DFT results

Task: estimate the RPBE result for ordered Si₀.₅Ge₀.₅ in P3m1.
Answer: G_H 55.20 GPa, E_VRH 131.7 GPa, C11 152.4 GPa, C12 39.09 GPa and C13 23.76 GPa

When GeTe (R3m) is measured, the shear modulus is 20 GPa (resonant ultrasound spectroscopy at room temperature) and the Young's modulus is 50.9 GPa (resonant ultrasound spectroscopy at room temperature).
Q: What does PET-OMat-S (machine-learned potential) give for α-germanium(II) telluride in R3m?
A: The G_H is 19.42 GPa, the E_VRH is 47.70 GPa, the C11 is 71.46 GPa, the C12 is 20.04 GPa, the C13 is 18.88 GPa and the C33 is 29.55 GPa.